First-principles data

intermetallic ScNiGa (space group Imma) by DFT-PBEsol -> polycrystalline transverse sound velocity 3.275 km s⁻¹, θD from elastic constants 442.3 K
TaVCo₂Ni₂Si₆ (space group Pm), 2 + 2 superlattice by SevenNet-l3i5 (machine-learned potential) -> volume per atom 13.8 Å^3/atom
zvyagintsevite (Pd₃Pb) by DFT (r2SCAN) -> ΔHf -0.33 eV atom⁻¹; vs expt.: formation enthalpy = -118 kJ/mol (give or take 0.032, by direct synthesis calorimetry)
HfTiGe₄ (hafnium titanium germanide) (space group Amm2) by DFT (r2SCAN) -> volume per atom 16.9 Å^3/atom
PdPtZn₂O₄ (palladium platinum zinc oxide) (space group R3̄m), 1 + 1 superlattice by DFT (LDA) -> calculated VBM–CBM gap 0.00 eV
intermetallic LaAuInGa₂ (space group Imm2) by optPBE-vdW -> D(E) averaged from about 0.4 eV below to about 0.4 eV above EF 0.335 states/eV per atom
Cs2AuCuTeSe (space group Cm), 1 + 1 superlattice by DFT-PBEsol -> ΔHf -0.66 eV atom⁻¹
intermetallic ZrTiIr₄Cu₂ (space group P4/mmm), 1 + 1 superlattice by PET-OMat-S (machine-learned potential) -> Hill shear modulus 97.24 GPa, Young's modulus (Voigt–Reuss–Hill average) 254.1 GPa, elastic stiffness c11 314.8 GPa, elastic stiffness c12 151.8 GPa, elastic stiffness c13 185.3 GPa, elastic stiffness c33 295.5 GPa
Sn2MoWO8 (space group Pmm2), 2 + 2 superlattice by DFT-PBEsol -> spectral reflectance at 589 nm 13.58 %, n(589 nm) 0.983, absorption index k at 589 nm 0.786, n(193 nm) 1.696, absorption index k at 193 nm 1.041
AgAuO₂ (silver gold oxide) (space group P2/m), 1 + 1 superlattice by HSE06+D3(BJ) -> calculated VBM–CBM gap 0.52 eV
LaAgO₃ (lanthanum silver oxide) (space group Ama2) by rSCAN (remark: doubtful: it includes the strain energy of another functional's geometry) -> ΔHf -2.05 eV atom⁻¹
FeCoPt2 (space group Pmm2) by DFT-PBEsol -> D(E) averaged from about 0.4 eV below to about 0.4 eV above EF 0.908 states/eV per atom, spin polarization near the Fermi level -35.00 %, largest single-site spin moment (m_max) 3.012 μB